First-principles data

Formula & Symmetry & expt. & Functional & Result \\
\hline
MoIr2Si3 & Pmc21 & - & r2SCAN & average interband ε₂ between 800 and 2500 nm 29 \\
CaLa2ThN4 & I4/mmm & - & r2SCAN & mean Bader effective charge Q_B of Ca 1.46 e; mean Bader effective charge Q_B of La 1.82 e; mean Bader effective charge Q_B of Th 2.32 e; mean Bader effective charge Q_B of N -1.86 e \\
La2O3 & R-3 & La2O3 (Ia-3): volume = 18.62 Å³/atom (diffraction) & r2SCAN & cell volume per atom 18.9 Å³/atom \\
CoNiPt & Imm2 & - & r2SCAN & ε″ (interband, 3 eV) 14; ε″ (interband, 5 eV) 5.7 \\